Calculated properties

As measured, Zn0.75Mg0.25S (alloy, P63mc) has a band gap of 3.95 eV (film, 300 K, optical transmission). MgZn3S4 (Pm) was studied in PBE0@PBE, where its theoretical band gap equals 4.33 eV.

Within PBEsol, Sc2GeSiO7 (Cm) is found to have a shortest distance from Si to its first shell of neighbours of 1.609 Å and a longest distance from Si to its first shell of neighbours of 1.660 Å.

Hg7S2Se5 (R3m) was studied in Stillinger-Weber (force field), where its bulk modulus equals 56 GPa.

tetragonal ordered PbSn₀.₅Ge₀.₅ (P-4m2, no. 115) (-1% uniaxial strain along [110]) was studied in PBEsol, where its density of states within about 0.2 eV of the Fermi level equals 0.202 states/eV per atom, its mean Fermi velocity equals 6.908 10⁵ m/s, its energy relative to the unstrained cell equals 0.258 meV/atom and its uniaxial stress, positive in tension equals -0.238 GPa.

orthorhombic BaCaO₆Ti₂ (Amm2, no. 38) was studied in SevenNet-l3i5 (machine-learned potential), where its formation energy equals -3.09 eV per atom.

Measurements on Ga0.75Al0.25As (alloy, F-43m) find a band gap of 1.81 eV (film, 300 K, direct, reflectivity). Within GW (G₀W₀@PBE), trigonal ordered Ga₀.₇₅Al₀.₂₅As (P3m1, no. 156) is found to have a theoretical band gap of 1.40 eV.

Within r2SCAN, orthorhombic Hf₂O₈TiZr (Pmm2, no. 25) (at 1.5 GPa) is found to have a lattice constant a of 3.521 Å, a lattice constant b of 7.056 Å, a lattice constant c of 5.180 Å, a density of 8.051 g/cm³, a mean distance to the nearest neighbour of 1.991 Å and a shortest distance from Ti to its first shell of neighbours of 1.921 Å.

rhombohedral Al₂As₄Ga₃N (R3m, no. 160) was studied in MACE-MPA-0 (machine-learned potential), where its elastic constant C44 equals 26.26 GPa.

rhombohedral C₅NbTa₂W₂ (R-3m, no. 166) was studied in PBEsol, where its volume equals 10.7 Å³ per atom.

Within r2SCAN, tetragonal ordered Zr₀.₂₅Ti₀.₇₅O₂ (P-4m2, no. 115) (at 16 GPa) is found to have a mean electron effective mass of 0.64 electron masses.

Within PBE, a nanosheet of tungsten diselenide (+2% biaxial strain in its plane) is found to have a mean distance to the nearest neighbour of 2.563 Å, a height between the outermost atoms of 3.313 Å, a shortest distance from Se to its first shell of neighbours of 2.563 Å and a longest distance from Se to its first shell of neighbours of 2.563 Å.

NbWMo2S8 (Pmm2) was studied in rev-vdW-DF2, where its lattice constant a equals 3.211 Å, its lattice constant b equals 12.18 Å, its lattice constant c equals 5.564 Å, its density equals 5.535 g/cm³, its mean distance to the nearest neighbour equals 2.419 Å and its shortest distance from Nb to its first shell of neighbours equals 2.443 Å.